First-principles data

Q: What does DFT (r2SCAN) give for NaCl-type CHf (+2% (001) biaxial strain)?
A: The lowest zone-centre optic mode frequency (negative when imaginary) is 359.6 cm-1.

Q: What does DFT (PBEsol) give for orthorhombic B4ThTi in Cmmm?
A: The lowest zone-centre optic mode frequency (negative when imaginary) is 128.6 cm-1.

Task: estimate the rev-vdW-DF2 result for SnS in P63mc (on the lattice of PbS).
Answer: lowest zone-centre optic mode frequency (negative when imaginary) 35.40 cm-1

Task: estimate the DFT (PBEsol) result for perovskite-type NbO3Rb in Amm2 (-4.5% (001) biaxial strain).
Answer: lowest zone-centre optic mode frequency (negative when imaginary) 156.7 cm-1, orientationally averaged electronic relative permittivity ε_r,∞ 5.247 and long-wavelength refractive index n_∞ averaged over polarisation directions 2.291

Task: estimate the DFT (PBEsol) result for matlockite-type ClFSr in P4/nmm (under biaxial strain of +2.4% in the (001) plane, other dimensions fixed).
Answer: lowest zone-centre optic mode frequency (negative when imaginary) 100.2 cm-1, orientationally averaged electronic relative permittivity ε_r,∞ 2.931, long-wavelength refractive index n_∞ averaged over polarisation directions 1.712 and Δn (n_e − n_o) -0.016
Measurements on unstrained ClFSr (P4/nmm) find an electronic permittivity of 2.71 (in the basal plane) and a refractive index of 1.651 (at 589 nm, middle principal value).

Q: What does PET-MAD-S 1.6 (machine-learned potential) give for hexagonal BrCl2Rb3 in P-6m2?
A: The lowest zone-centre optic mode frequency (negative when imaginary) is 39.40 cm-1.

Q: What does SevenNet-l3i5 (machine-learned potential) give for monoclinic Ge8S3Se2Te3 in C2/m?
A: The lowest zone-centre optic mode frequency (negative when imaginary) is -99.36 cm-1.

Task: estimate the SevenNet-l3i5 (machine-learned potential) result for hexagonal Ba2CsI2P in P-6m2.
Answer: lowest zone-centre optic mode frequency (negative when imaginary) 21.67 cm-1

Task: estimate the PET-OMAD-S (machine-learned potential) result for tetragonal BrCl2K3 in I4/mmm (uniaxial [110] strain of +1%).
Answer: lowest zone-centre optic mode frequency (negative when imaginary) 39.00 cm-1

Task: estimate the DFT (PBEsol) result for L12 HfRh3.
Answer: lowest zone-centre optic mode frequency (negative when imaginary) 136.5 cm-1

Task: estimate the rev-vdW-DF2 result for hexagonal B2NP in P-6m2.
Answer: lowest zone-centre optic mode frequency (negative when imaginary) -227.0 cm-1

Task: estimate the PET-OMat-S (machine-learned potential) result for orthorhombic AlCoIrNi in Pmmm.
Answer: lowest zone-centre optic mode frequency (negative when imaginary) 131.0 cm-1

Q: What does DFT-LDA give for rhombohedral S3Sb2 in R-3m (under biaxial strain of +1.5% in the (0001) plane, other dimensions fixed)?
A: The lowest zone-centre optic mode frequency (negative when imaginary) is 59.53 cm-1.

Q: What does MACE-MPA-0 (machine-learned potential) give for trigonal La5O9Y in P3m1?
A: The lowest zone-centre optic mode frequency (negative when imaginary) is 47.19 cm-1.

Task: estimate the DFT (PBEsol) result for hexagonal CO2 in P6222.
Answer: lowest zone-centre optic mode frequency (negative when imaginary) -244.7 cm-1 and orientationally averaged electronic relative permittivity ε_r,∞ 3.330

Task: estimate the DFT (PBEsol) result for trigonal CdHgS2 in P3m1 (+2.4% (10-10) biaxial strain).
Answer: lowest zone-centre optic mode frequency (negative when imaginary) 33.14 cm-1